Simulation summary

With GGA-PBE, we obtain for K<sub>8</sub>Se<sub>3</sub>S (Pm-3m) an enthalpy of formation of -1.09 eV/atom. Calculations on PtZnSn2 (P-3m1) with GGA-PBE yield a V/N of 21.8 Å³ per atom. Calculations on TiPN3 (Amm2) with r²SCAN yield a cell length a of 2.823 Å, a lattice parameter b of 5.312 Å and a unit-cell parameter c of 8.484 Å. Calculations on indium gallium aluminum nitride (In<sub>2</sub>GaAlN<sub>4</sub>) (Pm) with GGA-PBE yield a V/N of 13.5 Å³ per atom. With r²SCAN, we obtain for the (110) face of tantalum vanadium carbide (TaVC<sub>2</sub>) (P4/mmm) (thickness t = 4.4 Å) a surface energy γ of 1.66 J m-2. With PET-OMat-S+D3(BJ) (machine-learned potential), we obtain for HfSnS2Se2 (Pm) an enthalpy of formation of -0.94 eV/atom. With GGA-PBE, we obtain for a neutral Zn vacancy (next to 1 Se and 3 Te) in Zn2SeTe (R3m) (28-atom cell) (remark: doubtful: the moment doesn't fit the electron count, so bands are partly filled on this k-mesh) a total spin magnetic moment of the cell of 0.743 Bohr magnetons and a maximum local spin moment of 0.169 Bohr magnetons. Calculations on Li3Mg (Fm-3m) with PET-OMAD-S (machine-learned potential) yield a V/N of 19.9 Å³ per atom. With HSE06+D3(BJ), we obtain for Hg incorporated on the In sublattice (HgIn) (site 2 of 2) in indium scandium gallium oxide (In<sub>2</sub>ScGaO<sub>6</sub>) (R3) (substitution level 1/8) a calculated maximum gap around the Fermi energy of 2.861 eV, a calculated ε(lowest unoccupied) − ε(highest occupied) of 0.000 eV, a total spin magnetic moment of the cell of 1 Bohr magnetons and a maximum local spin moment of 0.151 Bohr magnetons. Calculations on Si substituting for Al (site 1 of 3) in GaAl3N4 (Pm) (1 in 12) with MACE-MPA-0 (machine-learned potential) yield a substitution energy E<sub>sub</sub> of 0.76 eV. Calculations on aluminum indium tungsten oxide (Al<sub>3</sub>In<sub>3</sub>WO<sub>12</sub>) (R3) with WC yield an electron effective mass m* of 0.35 m0. With GGA-PBEsol, we obtain for rock-salt SnSe (Fm-3m) (remark: doubtful) a polycrystalline longitudinal sound velocity of 3.983 km/s, a polycrystalline transverse sound velocity of 2.220 km/s and a θ<sub>D</sub> from elastic constants of 247.8 K. Experiment gives SnSe (Pnma) a transverse speed of sound of 1250 m/s (ultrasonic pulse echo) and a Debye temperature of 189 K (polycrystal, calorimetric, T^3 term of the low-temperature heat capacity). Experiment gives SnSe (α, Pnma) a longitudinal speed of sound of 2717 m/s.